Calculated properties

CdHgAsBr [Pmc2$_1$]
functional: r2SCAN+rVV10
computed E$_g$: 1.56 eV

BeMg$_2$S$_3$ [Imm2]
functional: r²SCAN
computed E$_g$: 3.84 eV

Ag3Sn2Ge3P6 [I-43m]
functional: HSE06
computed E$_g$: 0.47 eV

CdRbCsSiSe$_4$ [C2/c]
functional: r2SCAN+rVV10
computed E$_g$: 2.07 eV

Ge$_2$W$_2$Mo$_3$N$_4$Te$_6$S$_2$ [P3]
functional: HSE06
computed E$_g$: 1.55 eV

Be$_4$Cu$_3$Pd [I4/mmm]
functional: revTPSS
computed E$_g$: 0.00 eV

La2S3 [Pnma]
functional: HSE06
computed E$_g$: 1.72 eV
expt.: La2S3 (phase not stated): band gap = 2.77 eV

FeSi [Pm$\bar{3}$m]
functional: r²SCAN
computed E$_g$: 0.00 eV
expt.: FeSi (cubic, P213): band gap = 0.06 eV (single crystal, electrical resistivity)